First-principles data

Within r²SCAN, CaAl2O4 (space group No. 11) is found to have a volume per atom of 10.3 Å3/atom. In experiments on CaAl2O4 (P21/c), the volume is 12.76 Å³/atom (diffraction).
Within HSE, K2CoO3 (space group Cmcm) is found to have a volume per atom of 15.1 Å3/atom.
Ba2FeSbO6 (space group No. 123) was studied in r²SCAN, where its volume per atom equals 13.4 Å3/atom.
Within r²SCAN, Mg2Cu (space group No. 70) is found to have a volume per atom of 17.7 Å3/atom. In experiments on Mg2Cu (Fddd), the volume is 18.22 Å³/atom (diffraction).
LiLaGdTe3 (space group No. 63) was studied in GGA-PBE, where its volume per atom equals 30.3 Å3/atom.
Within r2SCAN+rVV10, Ba2Cd (space group No. 139) is found to have a volume per atom of 45.9 Å3/atom. Experiment gives it a volume of 46.23 Å³/atom (diffraction).
Within r2SCAN+D4, TiIrBi (space group F-43m) is found to have a volume per atom of 20.3 Å3/atom.
Mn4NF5 (space group P-1) was studied in r2SCAN+U, where its volume per atom equals 13.3 Å3/atom.
CuCrO4 (space group No. 129) was studied in r2SCAN+U, where its volume per atom equals 15.8 Å3/atom.
MoSiN2 (space group No. 122) (non-spin-polarized) was studied in r2SCANh, where its volume per atom equals 10.6 Å3/atom.
Li3Ni4Al9 (space group Pm-3m) was studied in GGA-PBE, where its volume per atom equals 13.0 Å3/atom.
Within r²SCAN, BaS4O13 (space group No. 15) is found to have a volume per atom of 14.6 Å3/atom.